{"compound": "Heusler MnCo₂Sn", "system": "ε_[110] = +3%, uniaxial", "lab value": "unstrained MnCo2Sn (Fm-3m): saturation moment per atom 1.27 μB (saturation magnetisation)", "method": "DFT (LDA)", "net magnetization [μB/atom]": 1.25}
{"compound": "W₄Fe", "space_group": "I4/m", "system": "cell parameters taken from Cr₄Fe", "method": "r2SCAN-L", "net magnetization [μB/atom]": 0.29}
{"compound": "Ta2Mn3Al", "space_group": "Cmmm", "system": "+2.4% biaxial strain in the (001) plane", "method": "SCAN+rVV10", "net magnetization [μB/atom]": 0.31}
{"compound": "CdCeCu2", "space_group": "P63/mmc", "method": "DFT-r2SCAN", "net magnetization [μB/atom]": 0.29}
{"compound": "MnPdNiGa", "space_group": "I4̄m2", "system": "-1% equibiaxial strain in (001)", "method": "DFT-PBEsol", "net magnetization [μB/atom]": 1.00}
{"compound": "FeCu₃Ni₃", "space_group": "R3m", "method": "DFT-PBEsol", "net magnetization [μB/atom]": 0.57}
{"compound": "RhCo₆Pt", "space_group": "P6̄m2", "method": "DFT-r2SCAN", "net magnetization [μB/atom]": 1.57}
{"compound": "CoInNi₄", "space_group": "Pm", "method": "DFT-r2SCAN", "net magnetization [μB/atom]": 0.61}
{"compound": "HfTi₂VN₄", "space_group": "Cm", "system": "cell parameters taken from HfZr₂VN₄", "method": "DFT-r2SCAN", "net magnetization [μB/atom]": 0.00}
{"compound": "GdPd₂In₃", "space_group": "P6/mmm", "method": "DFT-HSE06", "net magnetization [μB/atom]": 1.20}
{"compound": "CsTmS₂", "space_group": "P6₃/mmc", "method": "DFT-HSE06", "net magnetization [μB/atom]": 0.50}
{"compound": "Mn₃Ge", "space_group": "Pm3̄n", "system": "cell parameters taken from Mo₃Ge", "lab value": "unstrained Mn3Ge (D0_22, I4/mmm): saturation moment per atom 0.23 μB (298 K, composition Mn3.4Ge)", "method": "PBEsol+SOC", "net magnetization [μB/atom]": 2.43}
{"compound": "Cr₃GaC₂", "space_group": "P6₃/mmc", "method": "DFT-r2SCAN", "net magnetization [μB/atom]": 0.81}
{"compound": "Mn2Pt3", "space_group": "I4/mmm", "method": "BEEF-vdW", "remark": "not the ground state", "net magnetization [μB/atom]": 1.78}
{"compound": "EuZnSbF", "space_group": "P4/nmm", "system": "+1.5% shear strain between [001] and [100]", "method": "DFT-PBEsol", "net magnetization [μB/atom]": 1.73}
{"compound": "Na₂HgMnCl₆", "space_group": "R3", "method": "DFT-r2SCAN", "net magnetization [μB/atom]": 0.50}
{"compound": "Ba₃SrFe₂Se₉", "space_group": "P3m1", "system": "at 1.5 gigapascals", "method": "DFT-PBEsol", "remark": "not the ground state", "net magnetization [μB/atom]": 0.00}
{"compound": "Mn₃Fe₂Co₂", "space_group": "Fmmm", "system": "ε_[001] = +2.4%, uniaxial", "method": "DFT-PBEsol", "net magnetization [μB/atom]": 1.51}
{"compound": "NbMn₂Fe", "space_group": "P4/mmm", "method": "MS1", "net magnetization [μB/atom]": 1.09}
{"compound": "BaCoC₂O₆", "space_group": "R3̄m", "system": "moments aligned ferromagnetically", "method": "DFT-PBEsol", "net magnetization [μB/atom]": 0.30}
{"compound": "Ti₂Nb₂CrN₅", "space_group": "R3̄m", "system": "ordered, space group R3̄m, 14% unlike pairs", "method": "DFT-PBEsol", "net magnetization [μB/atom]": 0.19}
{"compound": "KRhF₆", "space_group": "R3̄", "system": "+2% equibiaxial strain in (101̄0)", "method": "DFT-HSE06", "net magnetization [μB/atom]": 0.25}
{"compound": "DyAgCu4", "space_group": "F-43m", "system": "+2% biaxial strain in the (111) plane, other dimensions held", "lab value": "unstrained DyAgCu4 (AuBe5 type, F-43m): saturation moment per atom 1.47 μB (polycrystal, 4.2 K, extrapolated to infinite field, Faraday magnetization)", "method": "DFT-HSE06", "remark": "doubtful: the cells may be in different spin or electronic states, so their differences needn't come from the stated change", "net magnetization [μB/atom]": 0.92}
{"compound": "Mn₂Ga₂Si", "space_group": "P3̄m1", "system": "-3% (0001) biaxial strain, out-of-plane dimension fixed", "method": "DFT-r2SCAN", "net magnetization [μB/atom]": 0.90}
{"compound": "Co₆PtPd", "space_group": "P4/mmm", "system": "+3.6% strain along the [110] axis, no transverse cell relaxation", "method": "DFT-PBEsol", "net magnetization [μB/atom]": 1.41}
{"compound": "NiPt", "space_group": "P2/m", "system": "ε_[001] = +2%, uniaxial", "lab value": "unstrained NiPt (disordered, Fm-3m): saturation moment per atom 0.25 μB (disordered, vibrating sample magnetometer)", "method": "DFT-HSE06", "net magnetization [μB/atom]": 0.68}
{"compound": "ReNi₇", "space_group": "Fm3̄m", "method": "DFT-r2SCAN", "net magnetization [μB/atom]": 0.46}
{"compound": "MnIr3Al2", "space_group": "P-3m1", "method": "DFT-r2SCAN", "net magnetization [μB/atom]": 0.71}
{"compound": "Co2GaGe", "space_group": "Fm-3m", "system": "+2.25% uniaxial strain along [111]", "method": "DFT-PBEsol", "net magnetization [μB/atom]": 0.29}
{"compound": "VSe", "space_group": "P6₃/mmc", "system": "ε_[11̄00] = +1.6%, uniaxial", "method": "DFT (LDA)", "remark": "not the ground state", "net magnetization [μB/atom]": 1.30}
{"compound": "NpSO₅", "system": "two-dimensional crystal", "method": "SOGGA", "net magnetization [μB/atom]": 0.14}
{"compound": "TiIrCoCu", "space_group": "F-43m", "method": "r2SCAN+rVV10", "net magnetization [μB/atom]": 0.22}